Computed values

Q: What does r2SCAN meta-GGA give for Fe7Au2Al in Pmma?
A: The volume is 13 Å³ per atom.

Task: estimate the r²SCAN+rVV10 result for Cs5LiY6Se12 in P321.
Answer: volume 32 Å³ per atom

Q: What does r²SCAN+rVV10 give for TlPSeS2 in Immm?
A: The volume is 25 Å³ per atom.

Q: What does r²SCAN+D4 give for La6Ge(OH)2As4 in R-3m (no spin)?
A: The volume is 25 Å³ per atom.

Q: What does r²SCAN+D4 give for Lu2YC in R-3m?
A: The volume is 23 Å³ per atom.

Measurements on GaTe (C2/m) find a volume of 29.94 Å³/atom (diffraction).
Q: What does r²SCAN+rVV10 give for m-GaTe?
A: The volume is 30 Å³ per atom.

Task: estimate the r²SCAN+rVV10 result for PbMgTeO6 in P42nm.
Answer: volume 12 Å³ per atom

Q: What does HSE06 hybrid DFT give for Ca2Si3O8 in P21/c?
A: The volume is 14 Å³ per atom.

Q: What does r²SCAN+rVV10 give for Ba3SiO in R-3?
A: The volume is 33 Å³ per atom.

Task: estimate the r²SCAN+rVV10 result for Sr3TiN3H in Cmcm.
Answer: volume 17 Å³ per atom

Task: estimate the r2SCAN meta-GGA result for Ca8Gd15AgO32 in C2/m.
Answer: volume 16 Å³ per atom

Task: estimate the r2SCAN meta-GGA result for Rh2FeGa in P4/mmm.
Answer: volume 13 Å³ per atom

Task: estimate the HSE06+D3 result for Mg3Al2O3N2 in R3m.
Answer: volume 10 Å³ per atom

Task: estimate the r2SCAN meta-GGA result for CaLaSi2 in Amm2.
Answer: volume 25 Å³ per atom

Task: estimate the r²SCAN+rVV10 result for K2ScSbSe4 in R-3m.
Answer: volume 27 Å³ per atom

Q: What does r2SCAN meta-GGA give for La3Pd12ThS16 in Fm-3?
A: The volume is 19 Å³ per atom.

Task: estimate the r2SCAN meta-GGA result for Cd6AuScZrTi7O24 in R3.
Answer: volume 12 Å³ per atom

Q: What does HSE06 hybrid DFT give for AgBi2NbTe2O10 in P-1?
A: The volume is 15 Å³ per atom.

As measured, CuMn2O4 (Fd-3m) has a volume of 10.25 Å³/atom (diffraction).
Task: estimate the r2SCAN meta-GGA result for CuMn2O4 in I41/amd.
Answer: volume 10 Å³ per atom

Task: estimate the DFT (PBEsol) result for KLiAu in P4/nmm.
Answer: volume 26 Å³ per atom

Q: What does r2SCAN meta-GGA give for Sr21Sm2O24 in P2/m?
A: The volume is 17 Å³ per atom.

Task: estimate the r²SCAN+rVV10 result for BaSnS3 in Pnma.
Answer: volume 24 Å³ per atom

Task: estimate the r²SCAN+rVV10 result for In3Al2F9 in P63/m.
Answer: volume 20 Å³ per atom

In the lab, DyCoSn (Pnma) shows a volume of 20.26 Å³/atom (diffraction).
Task: estimate the r2SCAN meta-GGA result for DyCoSn in Pnma.
Answer: volume 21 Å³ per atom